Calculated properties

Ti8Si16O47S in P1 by r2SCANh => ρ 3.18 g/cm3
Th2NiPtSn2 in P-4m2 by r2SCAN+rVV10 => ρ 10.75 g/cm3, ΔE vs. competing phases 9 meV per atom, cohesive energy of the solid 6.05 eV/atom
Hf5Zr2N2 in C2/m by r2SCAN => ρ 11.20 g/cm3, ΔE vs. competing phases 99 meV per atom, cohesive energy of the solid 6.70 eV/atom, N(EF) 0.86 per eV per atom
(310)-oriented A15 Mo3Pt surface by r2SCAN => work function Φ 4.44 eV
(02-21)-oriented MnCo2Si2 surface in P-3m1 by r2SCAN => E_surf 1.78 J/m^2
La6Y13Pt45 in R3m by r2SCAN => ρ 15.04 g/cm3, ΔE vs. competing phases 145 meV per atom, cohesive energy of the solid 6.18 eV/atom, N(EF) 0.27 per eV per atom
W2Pt2C in P6_3/mmc by r2SCAN => formation energy per atom -0.19 eV/atom
(101)-oriented NaAlSe2 surface in I-42d, different surface termination by r2SCAN (remark: perhaps lowered by a distortion) => E_surf 0.49 J/m^2
YPtAl in Pnma, (101) surface by r2SCAN => work function Φ 3.09 eV
(105)-oriented Ba2Ag2NiO2Se2 surface in I4/mmm by the study of adsorption in HSE06+D4 (starting from r2SCAN's structures) => CO adsorption energy (HSE06+D4) -1.46 eV
Lu2WO6 in P2/c by r2SCAN+U => calculated bandgap 3.70 eV
(121)-oriented Cs2LiAlAs2 surface in Pmmn by r2SCAN+rVV10 (remark: perhaps lowered by a distortion) => E_surf 0.33 J/m^2
2H-niobium(IV) telluride, spin polarisation off by r2SCAN+rVV10 => cell volume per atom 26.7 Å³/atom; vs lab value: NbTe2 (C2/m): volume = 26.20 Å³/atom (diffraction)
BaCuGa in I41md, (101) surface by r2SCAN => E_surf 0.68 J/m^2
tantalum(IV) sulfide in P-6c2 by r2SCAN+rVV10 => cell volume per atom 20.4 Å³/atom; vs lab value: TaS2 (Fmm2): volume = 35.06 Å³/atom (diffraction)
Sc7TiAs8 in Fm-3m by r2SCAN => cell volume per atom 20.0 Å³/atom